DFT results

When monoclinic C<sub>10</sub>H<sub>22</sub>Cl<sub>4</sub>Se<sub>2</sub>Sn [C2/c] is calculated with HSE06+D3, the a-axis length is 9.232 Å, the cell parameter along the b axis is 11.86 Å, the lattice constant c is 17.16 Å, the crystal density is 2.027 g/cc, the avg. NN distance r<sub>NN</sub> is 1.305 Å and the cell angle beta (conventional cell) is 102.0 deg. As measured, it has a = 9.186, b = 11.811, c = 17.178 Å (single crystal, 120 K, single-crystal X-ray diffraction, on the paper's own axes). We ran HSE on monoclinic Ba<sub>2</sub>Ca<sub>2</sub>Zn<sub>2</sub>AsPBi<sub>2</sub> [Cm] (at 3 GPa) and found that its a-axis length is 17.95 Å, its cell parameter along the b axis is 4.414 Å, its lattice constant c is 7.009 Å, its crystal density is 6.038 g/cc, its avg. NN distance r<sub>NN</sub> is 2.832 Å and its minimum first-shell distance around Bi is 2.737 Å. We ran HSE on trigonal indium gallium aluminum arsenide (InGa<sub>2</sub>Al<sub>3</sub>As<sub>6</sub>) [P3m1] (-1.6% uniaxial strain along [11-20]) and found that its a-axis length is 4.047 Å, its lattice constant c is 20.06 Å, its crystal density is 4.631 g/cc, its avg. NN distance r<sub>NN</sub> is 2.464 Å, its minimum first-shell distance around As is 2.446 Å and its first-shell As bond distance (max.) is 2.629 Å. We ran HSE06+D3 on NbF5 [P4/n] (at 1.5 GPa) and found that its a-axis length is 6.189 Å, its lattice constant c is 4.165 Å, its crystal density is 3.912 g/cc, its avg. NN distance r<sub>NN</sub> is 1.855 Å, its minimum first-shell distance around F is 1.850 Å and its first-shell F bond distance (max.) is 1.883 Å. Measurements on NbF5 (monoclinic, C2/m) at ambient pressure find a density of 3.54 g/cm³ (single crystal). We ran r²SCAN on orthorhombic vanadium cobalt germanide (VCoGe) [Pnma] (-1.6% biaxial strain in the (001) plane) and found that its a-axis length is 5.927 Å, its cell parameter along the b axis is 3.573 Å, its lattice constant c is 6.999 Å, its crystal density is 8.177 g/cc, its avg. NN distance r<sub>NN</sub> is 2.359 Å and its minimum first-shell distance around Co is 2.284 Å. When orthorhombic gallium aluminum arsenide (Ga<sub>2</sub>AlAs<sub>3</sub>) [Cmc2<sub>1</sub>] (-1% uniaxial strain along [100]) is calculated with HSE, the a-axis length is 3.965 Å, the cell parameter along the b axis is 20.85 Å, the lattice constant c is 6.596 Å, the crystal density is 4.765 g/cc, the avg. NN distance r<sub>NN</sub> is 2.447 Å and the minimum first-shell distance around As is 2.443 Å. We ran r²SCAN on tetragonal Nb<sub>8</sub>Rh intermetallic [I4/mmm] and found that its a-axis length is 9.752 Å, its lattice constant c is 3.304 Å, its crystal density is 8.942 g/cc and its avg. NN distance r<sub>NN</sub> is 2.809 Å. We ran GGA-PBEsol on DyCu2Si2 [I4/mmm] (+2% uniaxial strain along [001]) and found that its a-axis length is 3.897 Å, its lattice constant c is 10.13 Å, its crystal density is 7.462 g/cc, its avg. NN distance r<sub>NN</sub> is 2.493 Å, its minimum first-shell distance around Cu is 2.372 Å and its first-shell Cu bond distance (max.) is 2.372 Å. As measured, unstrained DyCu2Si2 (ThCr2Si2 type, I4/mmm) has a = 3.965, c = 9.962 Å (powder, 300 K, X-ray diffraction).